When Rb2SnH5F (space group I4mm) (+1.5% uniaxial strain along [100]) is calculated with HSE06, the c-axis lattice parameter is 9.154 Å, the D_calc is 3.195 g/cm^3, the mean NN distance is 2.125 Å, the smallest first-neighbour distance of fluorine is 2.175 Å, the d_max from F to its first coordination shell is 2.175 Å and the average lateral strain is -0.451 %.
We ran r2SCAN on brannerite-type V2ZnO6 (space group C2/m) (remark: doubtful) and found that its c-axis lattice parameter is 6.573 Å and its smallest first-neighbour distance of oxygen is 1.671 Å. When it is measured, a = 9.265, b = 3.524, c = 6.589 Å (monoclinic ambient phase, 300 K, powder XRD, on the paper's own axes).
We ran PBEsol on CuGdSi (space group P6_3/mmc) (-4.5% biaxial strain in the (10-10) plane) and found that its c-axis lattice parameter is 7.204 Å, its D_calc is 7.963 g/cm^3, its mean NN distance is 2.525 Å, its smallest first-neighbour distance of copper is 2.327 Å, its d_max from Cu to its first coordination shell is 2.420 Å and its out-of-plane strain normal to (10-10) is 2.938 %.
When Pb4CdS4Te (space group I4/m) (+0.5% uniaxial strain along [100]) is calculated with HSE06, the c-axis lattice parameter is 5.980 Å, the D_calc is 7.307 g/cm^3, the mean NN distance is 2.797 Å, the smallest first-neighbour distance of lead is 2.769 Å, the d_max from Pb to its first coordination shell is 3.381 Å and the average lateral strain is -0.113 %.